Calculations on Cs4KCuO2Te (space group P4/mmm) with MACE-MPA-0+D3(BJ) (machine-learned potential) (remark: without LO-TO splitting) yield a highest optical phonon frequency at Γ of 607 cm^-1.
Calculations on LuScO2BrCl (space group Pmm2) with rVV10 yield a Voigt–Reuss–Hill shear modulus of 22.97 GPa, a Young's modulus E in the Hill approximation of 57.42 GPa and a Poisson's ratio from the Hill-averaged bulk and shear moduli of 0.250.
With HSE, we obtain for PbHfO₃ (space group No. 160) (at a pressure of 10 GPa) a computed minimum vertical band gap of 4.011 eV. Experimentally, PbHfO3 (perovskite, Pbam) at ambient pressure has a band gap of 3.4 eV (optical measurement).
Calculations on Zn₅S₃Se₂ (space group No. 160) with r2SCAN+D3(BJ) (remark: doubtful: it includes the strain energy of another functional's geometry) yield an E_f of -0.9 eV per atom.
Calculations on Lu2PdAg (space group P4/mmm) with GGA-PBEsol (remark: doubtful) yield a DOS within ~0.2 eV of EF of 0.560 states/eV per atom and an average vF of 6.642 10⁵ m/s.
With rVV10, we obtain for SOBr2 (space group P21/m) an average volume per atom of 26 A^3/atom.
Calculations on Al₂S₃ (space group No. 12) with HSE06+D3(BJ) (remark: without LO-TO splitting) yield a highest optical phonon frequency at Γ of 561 cm^-1.
With N12, we obtain for stannite-type Cu₂MnSnSe₄ (-1% (001) biaxial strain) a net spin moment of 0.6 μB per atom.
Calculations on Ba2Cu3S5 (space group Cmmm) with PET-MAD-S 1.6 (machine-learned potential) yield an average volume per atom of 24 A^3/atom.
With HSE12s, we obtain for Au₅Al (space group No. 65) an average volume per atom of 17 A^3/atom.
With r²SCAN, we obtain for EuC₂ (space group No. 139) (+2% (001) biaxial strain) a lowest ω_opt(Γ) (< 0 if imaginary) of 201.0 cm^-1.
With r²SCAN, we obtain for Y₂Ag₂Se₃S (space group No. 8) an E_f of -1.5 eV per atom.